Simulation summary

Within r²SCAN, rhombohedral Zn5S3Te2 (R3m) (remark: without LO-TO splitting) is found to have a maximum zone-center phonon frequency (no LO-TO splitting) of 332 cm⁻¹. orthorhombic Ag6AlPb (Pmm2) was studied in GGA-PBE, where its average volume per atom equals 19 Å3/atom. Within WC, cubic Li3MoF6 (Fm-3m) (15 GPa) is found to have a net spin moment of 0.3 μB per atom. Within PET-OMat-S (machine-learned potential), HfNbV2O8 (C2/m) (+2.4% biaxial strain in the (100) plane, other dimensions held) is found to have an elastic strain energy of 18.08 meV per atom and a ⟨σ∥⟩ (tension positive) of 10.12 GPa. monoclinic Cd4SSeTe2 (Pm) was studied in r²SCAN, where its direction-averaged hole mass mh (harmonic mean) equals 0.252 m_0. HfO2 (P42/nmc) (+3% uniaxial strain along [001], other dimensions held) was studied in LDA, where its calculated bandgap energy equals 4.5 eV. Measurements on unstrained HfO2 (amorphous) find a band gap of 5.7 eV (electron energy loss spectroscopy). Within RPBE, hexagonal WMoCo6 (P-6m2) ((0001) plane strained biaxially by -1%) is found to have a net spin moment of 0.2 μB per atom. W2Re2S7Se (P3m1) was studied in PBE+D3(BJ), where its heat of formation equals -0.6 eV/atom. monoclinic TiPdSi2 (P2_1/m) was studied in optB88-vdW, where its mean density of states in a window of roughly ±0.2 eV centred on EF equals 0.357 states/eV per atom. Within LDA, orthorhombic Co4Ni3Cu (Pmmm) (under uniaxial strain of +3% in the [010] direction) is found to have a mean density of states in a window of roughly ±0.2 eV centred on EF of 1.181 states/eV per atom, a spin polarisation of the electronic states near the Fermi level of -70.42 %, a maximum spin magnetic moment on a single atom of 1.647 μB, an elastic strain energy of 5.971 meV per atom and a uniaxial stress σ (positive in tension) of 6.615 GPa. Within GGA-PBEsol, LiZn (P42/mmc) is found to have an average volume per atom of 14 Å3/atom. When LiZn (Fd-3m) is measured, the volume is 15.14 Å³/atom (diffraction). Within rev-vdW-DF2, CdI2-type stannic selenide ((0001) plane strained biaxially by +3%) is found to have an elastic strain energy of 12.15 meV per atom and a ⟨σ∥⟩ (tension positive) of 2.273 GPa. Within LDA, hexagonal PtSTe (P6_3mc) is found to have a calculated bandgap energy of 0.0 eV. Within PBE+D3(BJ), monoclinic Mo4S5Se3 (Cm) ((100) plane strained biaxially by -1.2%) is found to have a maximum distance from S to its first-shell neighbors of 2.399 Å and a lattice strain perpendicular to the (100) planes of 0.452 %. Within PBE0@PBE, paraelectric lithium metaniobate (R-3c) is found to have a calculated direct band gap of 5.242 eV. Experimentally, LiNbO3 (R3c) has a smallest direct gap of 4.3 eV (single crystal, 298 K, direct transition). Within PBE+D3(BJ), trigonal TaReS2Se2 (P3m1) is found to have an average volume per atom of 19 Å3/atom. hexagonal MoVSe4 (P-6m2) ((0001) plane strained biaxially by -0.75%) was studied in LDA, where its net spin moment equals 0.1 μB per atom. Within PET-OMat-S (machine-learned potential), orthorhombic ZrGeH3 (Cmcm) is found to have a lowest Γ-point phonon frequency excluding acoustic modes (imaginary reported as negative) of -193.7 cm⁻¹. Within LDA, a two-dimensional (2D) nanosheet of stannic sulfide (SnS2) is found to have an ionization potential of 6.9 eV. Within GW (G0W0@PBE), BaCdPF (P4/nmm) is found to have a calculated direct band gap of 1.861 eV. defect chalcopyrite ZnGa2S4 (I-4) (+1% biaxial strain in the (001) plane) was studied in AM05, where its average electron effective mass equals 0.23 m_0. Within GGA-PBE, hexagonal yttrium(III) nitride (YN) (P6_3/mmc) (optimized from the NiAs prototype) is found to have an average volume per atom of 15 Å3/atom. When YN (Fm-3m) is measured, the volume is 14.65 Å³/atom (diffraction). Within MACE-MPA-0 (machine-learned potential), rhombohedral SrCaO2 (R-3m) (uniaxial [0001] strain of +2.4%, laterally clamped) is found to have an elastic strain energy of 5.033 meV per atom and a uniaxial stress σ (positive in tension) of 4.202 GPa. bcc elemental barium was studied in PET-MAD-S 1.6 (machine-learned potential), where its arithmetic mean of the Voigt and Reuss shear moduli equals 6.53 GPa, its Young's modulus E in the Hill approximation equals 15.68 GPa, its single-crystal elastic constant C11 equals 14.10 GPa, its single-crystal elastic constant C12 equals 6.02 GPa, its single-crystal elastic constant C44 equals 9.02 GPa and its νH equals 0.200. Experimentally, it has a shear modulus of 4.9 GPa (bcc), a Young's modulus of 13 GPa (bcc), a C11 of 12.6 GPa (single crystal), a C12 of 8 GPa (single crystal), a C44 of 9.5 GPa (300 K, inelastic neutron scattering) and a Poisson's ratio of 0.28 (bcc). VMn5O8 (C2/m) was studied in PBE+U, where its a-axis length equals 19.89 Å, its b-axis lattice constant equals 6.277 Å, its c equals 5.505 Å and its β (conventional cell) equals 99.90 deg. Within LDA, RuCo3GeSi3 (R3) is found to have a mean density of states in a window of roughly ±0.2 eV centred on EF of 0.713 states/eV per atom, a spin polarisation of the electronic states near the Fermi level of -18.61 % and a maximum spin magnetic moment on a single atom of 0.181 μB. trigonal SnSi5 (P3m1) (lattice parameters set to GeSi5 values) was studied in GFN1-xTB (tight binding), where its incompressibility equals 101 GPa. La3Tl (Pm-3m) (+1% biaxial strain in the (001) plane) was studied in PET-MAD-S 1.6 (machine-learned potential), where its elastic strain energy equals 0.156 meV per atom and its ⟨σ∥⟩ (tension positive) equals 0.166 GPa. Within GGA-PBEsol, tetragonal CaCu2O4 (I4_1/a) ((001) plane strained biaxially by -1.5%) is found to have an average electron effective mass of 2.68 m_0. monoclinic BST 50/50 (BaSrTi2O6) (Cm) ((001)-plane biaxial strain: +4.5%, cell clamped out of plane) was studied in GGA-PBEsol (remark: without LO-TO splitting), where its maximum zone-center phonon frequency (no LO-TO splitting) equals 668 cm⁻¹. LaN (Fm-3m) (on the lattice of LaO) was studied in AM05, where its mean density of states in a window of roughly ±0.2 eV centred on EF equals 0.237 states/eV per atom, its mean Fermi speed equals 4.094 10⁵ m/s, its arithmetic mean of the Voigt and Reuss shear moduli equals 73.21 GPa, its Young's modulus E in the Hill approximation equals 192.3 GPa, its single-crystal elastic constant C11 equals 298.0 GPa and its single-crystal elastic constant C12 equals 109.2 GPa. monoclinic iron arsenide sulfide (FeAsS) (P2_1/c) was studied in rSCAN, where its calculated direct band gap equals 1.065 eV. As measured, FeAsS (P21/c) has a band gap of 0.78 eV.